| Crystal | Symmetry | Case | Theory | Remark | Result | expt. |
|---|---|---|---|---|---|---|
| LiYH$_4$ | I4$_1$/a, tetragonal | - | an estimate of Ce³⁺'s light (r2SCAN+U ΔSCF and a learned potential's force constants, scaled to measurement) | in a strongly distorted host | estimated photon energy of 5d → 4f emission from trivalent cerium 1.94 eV | - |
| TiNb$_4$Mo$_3$Te | P4/nmm, tetragonal | - | rev-vdW-DF2 | - | volume per atom 17.8 Å³/atom | - |
| SrLu$_3$Zr$_8$N$_{12}$ | P2/m, monoclinic | - | r²SCAN | - | surface energy of the most stable facet and termination 0.91 J/m2; work function Φ for the most stable facet and termination 1.78 eV | - |
| Ba$_2$CaSnTe$_4$ | Pmc2$_1$, orthorhombic | - | HSE06 | - | formation enthalpy -1.51 eV atom⁻¹ | - |
| YAu3 | Pmmn | - | r²SCAN | - | magnetic moment per atom 0.00 μ_B/atom | - |
| NaLi$_2$In$_4$Rh$_5$F$_{30}$ | P-3, trigonal | - | r²SCAN | - | compression modulus 46 GPa | - |
| Tl2ThBr6 | C2/c | - | HSEsol | - | calculated E$_{gap}$ 3.96 eV | - |
| Ga$_{23}$Si$_2$As$_{12}$P$_{11}$ | P3m1, trigonal | - | HSE06 | - | volume per atom 21.7 Å³/atom | - |
| Cu$_2$CdGe$_3$S$_8$ | P-4, tetragonal | - | r²SCAN | - | density 3.99 g cm⁻³; decomposition energy ΔE$_d$ (compound minus competing phases) 33 meV atom⁻¹; cohesive energy (E$_{coh}$) 3.57 eV atom⁻¹ | - |
| MgZr | P4/nmm, tetragonal | - | r²SCAN | - | volume per atom 23.0 Å³/atom | - |
| NaSnP(0001) | P6$_3$mc, hexagonal | - | r²SCAN | may be polar | surface energy 0.68 J/m2 | - |
| K$_3$MoO$_5$ | P6$_3$mc, hexagonal | - | r2SCAN+U | - | maximum local magnetic moment 0.88 Bohr magnetons; saturation magnetic polarisation J$_s$ 0.00 T; energy gain of the FM state over the most stable alternative spin configuration -93 meV per magnetic atom | - |
| CdGaPS | R3m, rhombohedral | - | r2SCAN+rVV10 | - | density 4.57 g cm⁻³; decomposition energy ΔE$_d$ (compound minus competing phases) 36 meV atom⁻¹; cohesive energy (E$_{coh}$) 3.36 eV atom⁻¹ | - |
| 4Hc-tantalum(IV) selenide | - | - | rev-vdW-DF2 | - | volume per atom 21.9 Å³/atom | volume 21.75 Å³/atom (diffraction) |
| Ag15InAl16Te8S24 | P1 | - | r2SCANh | - | calculated direct gap E$_g$^dir 2.06 eV; calculated fundamental gap including spin–orbit effects 1.91 eV; density 4.34 g cm⁻³; decomposition energy ΔE$_d$ (compound minus competing phases) 79 meV atom⁻¹ | - |
| Zn$_8$Al$_8$BiAs$_7$S$_8$ | R3m, rhombohedral | - | r2SCANh | - | magnetic moment per atom 0.00 μ_B/atom | - |
| BeSi$_4$O$_9$ | P4$_2$, tetragonal | - | r²SCAN | - | formation enthalpy -2.91 eV atom⁻¹ | - |
| Ba4Pt4CdZn2In | P222 | - | PBEsol | - | modulus of rigidity 13 GPa; elastic modulus 37 GPa | - |
| HfOTe | P4/nmm, tetragonal | - | r²SCAN | - | density 8.77 g cm⁻³; cohesive energy (E$_{coh}$) 6.18 eV atom⁻¹ | - |
| Sr$_3$Ce$_2$O$_6$ | C2/m, monoclinic | - | r²SCAN | the magnetic order is undecided | magnetic moment per atom 0.18 μ_B/atom | - |
| palladium(IV) oxide (PdO$_2$) | P-3m1, trigonal | - | the study of doping limits (r2SCAN+rVV10, against HSE06's band edges) | - | lowest Fermi level attainable by p-type doping, referenced to the VBM 0.24 eV; E$_{CBM}$ − E$_{pin}$ for n-type doping -0.70 eV | - |
| ScGaAl$_2$O$_6$ | Pna2$_1$, orthorhombic | - | HSE06 | - | calculated E$_{gap}$ 6.02 eV | - |
| Mg4Pd5Be | Cmmm | - | r²SCAN | - | modulus of rigidity 28 GPa; elastic modulus 78 GPa | - |
| RuRhB$_2$ | P-6m2, hexagonal | - | r²SCAN | - | calculated E$_{gap}$ 0.00 eV | - |
| Ca24CuMg7O32 | Fmmm | - | PBE0 | - | calculated E$_{gap}$ 3.85 eV | - |
| VOsB$_4$ | Pmma, orthorhombic | H$_{i}$ center | r²SCAN | - | binding energy of an extra hydrogen atom to the host lattice -0.36 eV; relaxation volume of one H interstitial 2.1 Å³; M$_{tot}$(host cell + one H atom) − M$_{tot}$(host cell) 0.00 Bohr magnetons | - |
| Zr$_3$PS$_4$ | R-3m, rhombohedral | - | r²SCAN | - | compression modulus 35 GPa | - |
| Ni$_{11}$IrTe$_8$ | Pm, monoclinic | no spin | r²SCAN | - | volume per atom 17.6 Å³/atom | - |
| K$_5$Na$_{24}$ | I-43m, cubic | - | r²SCAN | - | formation enthalpy 0.01 eV atom⁻¹ | - |
| barium pyroarsenate (Ba$_2$As$_2$O$_7$) | C2/c, monoclinic | - | HSE06 | - | calculated direct gap E$_g$^dir 5.85 eV; density 4.94 g cm⁻³; decomposition energy ΔE$_d$ (compound minus competing phases) 8 meV atom⁻¹ | - |
| BaSrAsF | P-1, triclinic | - | r²SCAN | - | density 4.62 g cm⁻³; decomposition energy ΔE$_d$ (compound minus competing phases) 38 meV atom⁻¹; cohesive energy (E$_{coh}$) 4.29 eV atom⁻¹ | - |
| palmierite-type strontium orthovanadate | - | - | r2SCAN, with faces that a learned potential relaxed and DFT didn't | - | E$_f$ (5 nm NP, from slabs relaxed by MLIP, not DFT) -3.036 eV atom⁻¹ | - |